Simulation summary

## W8Re [I4/mmm], keeping the Nb8Re lattice
PET-OMat-S (machine-learned potential) results
B_0: 200 GPa

## MgHgTe2 [Pmn21], +0.75% [010] uniaxial strain
rSCAN results
electron effective mass: 0.10 m_e

## Sc3HfZn4 [P4/mmm]
BLYP results
DOS near E_F (about ±0.2 eV): 0.994 states/eV per atom

## Hf7TiC2N2 [Pmm2]
r2SCAN results
unit cell dimension a: 3.265 Å
b lattice parameter: 7.591 Å
c-axis lattice parameter: 7.448 Å
calculated density: 12.14 g/cm^3
avg. NN distance r_NN: 2.214 Å

## C5H9NO3S [P1]
HSE06+D3 results
calculated direct gap E_g,dir: 5.686 eV

## LaSiNbO6 [P-31c]
TM results
remark: doubtful
m_h* (harmonic average over directions): 1.272 m_e

## C6H8I4Hg2N2 [P-1], at 4 GPa
LDA results
calculated direct gap E_g,dir: 1.540 eV

## RhPdNi2Ge2 [P4mm]
r2SCAN results
DOS near E_F (about ±0.2 eV): 0.381 states/eV per atom

## InTlF6 [R-3]
PBEsol results
electron effective mass: 0.52 m_e

## SrInVF6 [P312]
r2SCAN results
E_form: -3.20 eV per atom

## Mg2RuGa [P63/mmc]
r2SCAN results
atomic volume: 17.4 Å³/atom

## RhNi3Al4 [P4/mmm]
HSE06 results
elastic tensor component C33: 240.7 GPa
elastic tensor component C44: 119.8 GPa
Poisson's ratio (Voigt–Reuss–Hill average): 0.333

## Si8Ge3C3Sn2 [Pm], at 4.5 GPa
r2SCAN results
first-shell Sn bond distance (max.): 2.572 Å
relative volume change: -4.013 %

## CrZrTaC3 [Imm2]
PBEsol results
DOS near E_F (about ±0.2 eV): 0.482 states/eV per atom
spin polarisation near the Fermi level: 38.60 %
max. atomic spin moment m_s: 1.917 Bohr magnetons

## La2YAlO6 [R-3]
PBEsol results
E_form: -3.45 eV per atom

## Fe6SnSi [P4/mmm], spins ferromagnetic
PBEsol+SOC results
calculated band-gap energy: 0.00 eV

## indium fluoride [R-3c], -3% (0001) biaxial strain
GW (G0W0@PBE) results
calculated band-gap energy: 7.37 eV
lab value: unstrained InF3 (R-3c): band gap = 8.2 eV

## CoPd4Ni2Cu [P4mm], +2% (001) biaxial strain
PBEsol+DMFT results
largest persistent d-electron local moment in the paramagnet: 1.877 Bohr magnetons
maximum short-time (τ = 0) d-shell moment: 1.995 Bohr magnetons

## Mg2LuTaO6 [R3]
PBEsol results
calculated direct gap E_g,dir: 4.418 eV

## Rb2GeBr4 [I4/mmm], keeping the Cs2GeBr4 lattice
r2SCAN results
polycrystalline shear modulus in the Voigt-Reuss-Hill approximation: 7.38 GPa
E_Hill: 18.17 GPa
elastic tensor component C11: 34.79 GPa
elastic tensor component C12: 3.20 GPa
elastic tensor component C13: 3.74 GPa

## HgZn4S3Se2 [Imm2], +2.4% biaxial strain in the (100) plane
r2SCAN results
energy relative to the unstrained structure: 9.522 meV atom⁻¹
average in-plane stress (σ_xx + σ_yy)/2 (tensile > 0): 2.920 GPa

## CdGaBiTe [R3m]
PBEsol results
E_form: -0.15 eV per atom

## BeSnPAs [I212121]
PET-OMat-S (machine-learned potential) results
E_form: -0.21 eV per atom

## CaCdOS [P63mc], keeping the CaZnOS lattice
PBEsol results
elastic tensor component C33: 133.8 GPa
elastic tensor component C44: 23.98 GPa
Poisson's ratio (Voigt–Reuss–Hill average): 0.398
polycrystalline P-wave velocity: 5.568 km s⁻¹
aggregate shear-wave velocity V_S: 2.289 km s⁻¹
Debye characteristic temperature from elastic data: 300.1 K

## SrZnTi2N4 [P4mm]
WC results
calculated band-gap energy: 0.15 eV

## rock-salt hafnium nitride
LDA results
E_form: -2.15 eV per atom
lab value: formation enthalpy = -373.6 kJ/mol (298 K, Kubaschewski thermochemical tables)

## HfZr5N6 [P-62m]
HISS+SOC results
atomic volume: 13.0 Å³/atom

## C16H28CuN2O2 [C2/c], -2.25% (100) biaxial strain
HSE06+D3 results
atomic volume: 8.5 Å³/atom
lab value: unstrained C16H28CuN2O2 (C2/c): volume = 9.14 Å³/atom (173 K, diffraction)

## CoNiV2As4 [P-3m1], on the lattice of CoNiV2P4
vdW-DF3-opt2 results
DOS near E_F (about ±0.2 eV): 0.507 states/eV per atom

## HfIr [P4/mmm]
LDA results
elastic tensor component C13: 218.8 GPa
elastic tensor component C33: 362.4 GPa
elastic tensor component C44: 78.13 GPa
Poisson's ratio (Voigt–Reuss–Hill average): 0.371
polycrystalline P-wave velocity: 4.288 km s⁻¹
aggregate shear-wave velocity V_S: 1.944 km s⁻¹

## CaAlCl6 [Fm-3m]
PBEsol results
atomic volume: 30.9 Å³/atom

## Sc4Co2NiZn [R-3m], +1.5% uniaxial strain along [1-100]
r2SCAN results
strain averaged over the two transverse directions: -0.459 %